Computed values

At the SevenNet-0 (machine-learned potential) level, rhombohedral CdRbK3As2 (R3m) (remark: without LO-TO splitting) shows a highest Γ-point phonon frequency of 241 1/cm.
According to SevenNet-l3i5 (machine-learned potential), triclinic ordered RuAl0.75In2.25 (P1) (biaxially strained by -1.2% in the (001) plane) (remark: without LO-TO splitting) has a highest Γ-point phonon frequency of 352 1/cm.
According to rVV10, rhombohedral Ga2Tl2Se3Te (R3m) (remark: without LO-TO splitting) has a highest Γ-point phonon frequency of 259 1/cm.
At the PBEsol level, orthorhombic IrRu5Nb2 (Amm2) (remark: without LO-TO splitting) shows a highest Γ-point phonon frequency of 222 1/cm.
According to HSE06, trigonal Zn3MgSe3Te (P3m1) ((11-20)-plane biaxial strain: +1%, cell clamped out of plane) (remark: without LO-TO splitting) has a highest Γ-point phonon frequency of 295 1/cm.
According to r2SCAN, rhombohedral ordered In0.375Ga0.625As (R3m) (remark: without LO-TO splitting) has a highest Γ-point phonon frequency of 274 1/cm.
According to r2SCAN, wurtzite cadmium sulphide (P63mc) (-1% uniaxial strain parallel to [0001]) (remark: without LO-TO splitting) has a highest Γ-point phonon frequency of 297 1/cm. As measured, CdS (F-43m) has a highest zone-centre phonon of 246 cm⁻¹ (film, 4.1 nm, 100 K, in situ resonant Raman).
According to r2SCAN, rhombohedral ordered AlP0.8As0.2 (R3m) (remark: without LO-TO splitting) has a highest Γ-point phonon frequency of 477 1/cm.